First-principles data

DSH predicts that GeC [P3m1] has a calculated smallest direct gap of 4.456 eV. r2SCAN+rVV10 predicts that α-SnSe (uniaxially strained by +1.5% along [001], zero transverse strain) has a calculated smallest direct gap of 1.215 eV. Experiment gives unstrained SnSe (orthorhombic layered Pmcn, Pnma) a smallest direct gap of 1.05 eV (300 K, polarised white-light reflection/transmission). HSE06+D3(BJ) predicts that ordered Hf0.5Zr0.5S3 [Pm] has a calculated smallest direct gap of 2.006 eV and a median energy of the optical transitions of 6.212 eV. DD-r2SCANH predicts that C6H4Br2O2S [Pc] (+2% biaxial strain in the (001) plane, other dimensions held) has a calculated smallest direct gap of 5.813 eV. LDA gives ordered In0.75Ga0.25Se [P3m1] (-0.8% uniaxial deformation along [11-20]) a calculated smallest direct gap of 0.271 eV. mBJ predicts that delafossite CuScO2 [R-3m] has a calculated smallest direct gap of 2.369 eV. In the lab, it shows an optical gap of 3.88 eV (3-layer polytype, powder, UV-vis absorption spectra). rev-vdW-DF2 predicts that 4H-SnS2 (pressure: 6 GPa) has a calculated smallest direct gap of 1.103 eV. Experiment gives SnS2 (P-3m1) at ambient pressure a smallest direct gap of 2.88 eV (optical measurement). DSH predicts that C6Cl4O2 [P2_1/c] (-0.75% (001) biaxial strain) has a calculated smallest direct gap of 4.399 eV.